Task: estimate the DFT (PBE) result for Ta2WTiO8 (space group Pm).
Answer: formation energy -2.51 eV/atom

Q: What does PET-MAD-S 1.6 (machine-learned potential) give for SnGe5Te6 (space group Pm)?
A: The shear modulus (Hill average) is 20.50 GPa and the Young's modulus (Hill average) is 49.28 GPa.

Task: estimate the DFT (PBEsol) result for barium carbonate (space group No. 160).
Answer: lowest optical phonon at the zone centre (negative if imaginary) 154.7 cm⁻¹

Task: estimate the DFT (PBE) result for Mg2ScTaO6 (magnesium scandium tantalum oxide) (space group No. 25) (remark: doubtful).
Answer: hole mass (harmonic mean over directions) 2.591 m_e

Task: estimate the DFT (LDA) result for ordered Si0.5Ge0.5 (space group No. 119) (on the lattice of SiSn).
Answer: density of states within about 0.2 eV of the Fermi level 0.466 states/eV per atom

Task: estimate the WC result for a sheet of WSSe (remark: doubtful: it includes the strain energy of another functional's geometry).
Answer: formation energy -0.57 eV/atom

Q: What does DFT (r2SCAN) give for 24R-SiC (space group R3m) (at 16 GPa)?
A: The computed band gap is 2.09 eV.
As measured, SiC (24R, R3m) at ambient pressure has a band gap of 2.73 eV (8 K, exciton energy gap).

Q: What does PET-MAD-S 1.6 (machine-learned potential) give for Ta3WC4 (tantalum tungsten carbide) (space group No. 12) (C2/m order with 46% unlike pairs)?
A: The volume is 10.9 Å³/atom.

Task: estimate the DFT (PBEsol) result for ordered Mg0.5Zn0.5Se (space group No. 156).
Answer: volume 24.4 Å³/atom

Q: What does DFT (PBE) give for ScGe2NbO6 (space group No. 38) (-2% biaxial strain in the (001) plane)?
A: The energy relative to the unstrained cell is 6.576 meV/atom and the mean in-plane stress, positive in tension is -3.619 GPa.

Q: What does DFT (PBE) give for Ta2MoC3 (tantalum molybdenum carbide) (space group No. 139)?
A: The lattice constant a is 3.140 Å, the lattice constant c is 13.38 Å, the density is 12.43 g/cm³, the mean distance to the nearest neighbour is 2.194 Å, the shortest distance from Mo to its first shell of neighbours is 2.220 Å and the longest distance from Mo to its first shell of neighbours is 2.250 Å.

Q: What does vdW-DF-C09 give for ruthenium oxide (space group No. 205)?
A: The computed band gap is 0.00 eV.
When RuO2 (P42/mnm) is measured, the band gap is 0 eV (a metal, no gap).

Task: estimate the DFT (PBEsol) result for ScGeSe2I (space group No. 119).
Answer: elastic constant C33 94.21 GPa and elastic constant C44 9.53 GPa

Task: estimate the mBJ result for Y2ScAlO6 (space group P4/mmm).
Answer: mean electron effective mass 0.64 m_e

Q: What does PET-OMat-S (machine-learned potential) give for Zr3Ge3N8 (space group R3)?
A: The elastic constant C44 is 61.37 GPa, the Poisson's ratio (Hill average) is 0.305, the longitudinal speed of sound in a polycrystal is 5.860 km/s, the transverse speed of sound in a polycrystal is 3.107 km/s and the elastic Debye temperature is 436.6 K.

Q: What does PET-OMAD-S (machine-learned potential) give for MoZrN2 (molybdenum zirconium nitride) (space group No. 187) (remark: without LO-TO splitting)?
A: The highest zone-center phonon frequency is 594 cm-1.

Q: What does MACE-MPA-0 (machine-learned potential) give for ZrTiO4 (space group Cmmm)?
A: The volume is 12.0 Å³/atom.

Task: estimate the PET-OMat-S (machine-learned potential) result for HfSi4C5 (space group P3m1).
Answer: volume 11.6 Å³/atom

Task: estimate the DFT (LDA) result for intermetallic WMoIrAg (space group No. 25) (+1.6% uniaxial strain along [100], other dimensions held) (remark: doubtful).
Answer: energy relative to the unstrained cell 5.634 meV/atom

Task: estimate the vdW-DF-cx result for a sheet of thallous fluoride.
Answer: hole mass (harmonic mean over directions) 1.000 m_e

Task: estimate the rigid-ion Morse (force field) result for Mg4Zn3O7 (magnesium zinc oxide) (space group No. 166) (+1.5% uniaxial strain along [0001]).
Answer: volume 9.4 Å³/atom

Q: What does DFT (PBE) give for ordered Cd0.5Zn0.5S (space group No. 26)?
A: The shear modulus (Hill average) is 23.20 GPa, the Young's modulus (Hill average) is 61.74 GPa, the Poisson's ratio (Hill average) is 0.331, the longitudinal speed of sound in a polycrystal is 4.582 km/s and the transverse speed of sound in a polycrystal is 2.305 km/s.

Q: What does DFT (r2SCAN) give for intermetallic TiTaMo4 (space group No. 10) (-1.5% biaxial strain in the (001) plane)?
A: The lattice constant a is 2.765 Å, the lattice constant b is 4.387 Å, the lattice constant c is 7.839 Å, the density is 10.70 g/cm³, the mean distance to the nearest neighbour is 2.698 Å and the shortest distance from Ti to its first shell of neighbours is 2.718 Å.

Task: estimate the DFT (PBE) result for InBP2 (space group No. 115) (+1% biaxial strain in the (001) plane).
Answer: volume 18.3 Å³/atom

Q: What does WC give for cubic lanthanum orthoferrite?
A: The density of states within about 0.2 eV of the Fermi level is 0.493 states/eV per atom and the spin polarisation near the Fermi level is -55.49 %.

Task: estimate the DFT (LDA) result for CaCdF4 (calcium cadmium fluoride) (space group No. 123) (-0.8% biaxial strain in the (100) plane).
Answer: volume 12.7 Å³/atom

Task: estimate the MACE-MPA-0 (machine-learned potential) result for ordered FeGa0.5Al0.5 (space group No. 123) (remark: without LO-TO splitting).
Answer: highest zone-center phonon frequency 294 cm-1

Q: What does DFT (PBE) give for PX-phase lead titanium oxide?
A: The hole mass (harmonic mean over directions) is 1.231 m_e.

Q: What does DFT (r2SCAN) give for BaSr2Ti3O9 (space group P-3m1) (+2% biaxial strain in the (0001) plane)?
A: The computed band gap is 1.99 eV.

Task: estimate the DFT (PBEsol) result for CoFe (space group Pm-3m) (remark: doubtful: the cells may differ in a second way, such as a distortion that only some of them made, so their differences needn't come from the stated change).
Answer: net magnetic moment 2.20 μB/atom
Measurements on CoFe (Pm-3m) find a saturation moment per atom of 2.35 μB (CsCl type (B2), atomically ordered).

Task: estimate the PET-OMat-S (machine-learned potential) result for ZnSb2 (zinc antimonide) (space group No. 205).
Answer: volume 25.4 Å³/atom

Task: estimate the MS2 result for hexagonal epsilon-niobium mononitride (started as P63/mmc (form 1)).
Answer: computed band gap 0.00 eV
In experiments on NbN (δ, cubic, Fm-3m), the band gap is 0 eV (a metal, no gap).